First-principles data

Crystal, Space group, Functional, V/N [A^3/atom], experiment
orthorhombic CaGa2S4, "Cccm, orthorhombic", r2SCAN meta-GGA, 22.2, "CaGa2S4 (P21/c): volume = 22.55 Å³/atom (270 K, diffraction)"
ThCr2Si2-type LaCo2P2, -, r2SCAN meta-GGA, 15.9, -
orthorhombic SbSBr, "Pnma, orthorhombic", r2SCAN+rVV10, 26.8, volume = 26.01 Å³/atom (diffraction)
orthorhombic NaCa4(BO3)3, "Ama2, orthorhombic", r2SCAN meta-GGA, 11.4, "volume = 11.50 Å³/atom (295 K, diffraction)"
Cu2HgSnSe3S, Cm, r2SCAN meta-GGA, 23.8, -
orthorhombic K4BaBr6, "Cmcm, orthorhombic", r2SCAN+rVV10, 35.5, -
monoclinic Ca3IrO6, "P21/c, monoclinic", r2SCAN meta-GGA, 12.8, -
tetragonal MgGa2GeN4, "I-42m, tetragonal", r2SCAN meta-GGA, 11.5, -
cubic CePt3, "Pm-3m, cubic", r2SCAN meta-GGA, 17.8, -
monoclinic TlCu(SeO4)(OH), "P21/m, monoclinic", r2SCAN+rVV10, 13.2, volume = 13.69 Å³/atom (diffraction)
monoclinic CaSc2Te4, "P2/m, monoclinic", r2SCAN+rVV10, 31.1, -
hexagonal ordered ZrSb0.5P0.5, "P63/mmc, hexagonal", r2SCAN meta-GGA, 21.3, -
triclinic Nd2Co(SO4)2(TeO3)2, "P-1, triclinic", r2SCAN+U, 14.5, -
orthorhombic Sr2GeSe2S2, "Ama2, orthorhombic", r2SCAN+rVV10, 26.7, -
pyroxene SrMnGe2O6, -, r2SCAN+U, 13.1, -
trigonal BiCoRuO6, "P312, trigonal", r2SCAN+U, 11.6, -
NiGeTeO6, P-31c, r2SCAN+U, 10.6, -
EuVO4, I41/amd, r2SCAN meta-GGA, 13.9, -
BaGa2O4, Cmc21, r2SCAN meta-GGA, 15.3, -
tetragonal SrMn2Ge2, "I4/mmm, tetragonal", r2SCAN meta-GGA, 20.2, -
monoclinic FeNF2, "C2/m, monoclinic", r2SCAN+U+rVV10, 16.1, -
monoclinic VSe3, "P21/m, monoclinic", r2SCAN+rVV10, 21.8, -
CdGa4Sb4Se, R3m, r2SCAN+rVV10, 28.4, -
triclinic BaIrO4, "P-1, triclinic", r2SCAN meta-GGA, 16.4, -
hexagonal Hf2CP, "P63/mmc, hexagonal", r2SCAN meta-GGA, 15.2, -
double perovskite LiBa2ReO6, "Fm-3m, cubic", r2SCAN meta-GGA, 13.4, -
C15 NbCr2, "Fd-3m, cubic", r2SCAN meta-GGA, 13.8, volume = 14.13 Å³/atom (diffraction)
tetragonal ordered Ba0.5Sr0.5F2, "I41/amd, tetragonal", r2SCAN meta-GGA, 17.9, -
orthorhombic BaFe2OS2, "Pmmn, orthorhombic", r2SCAN meta-GGA, 20.3, -
Ba3HfZr2O9, P-3m1, r2SCAN meta-GGA, 14.8, -
alpha-NiS, -, r2SCAN meta-GGA, 14.0, volume = 13.60 Å³/atom (diffraction)
orthorhombic CaNb3O6, "Immm, orthorhombic", r2SCAN meta-GGA, 12.2, -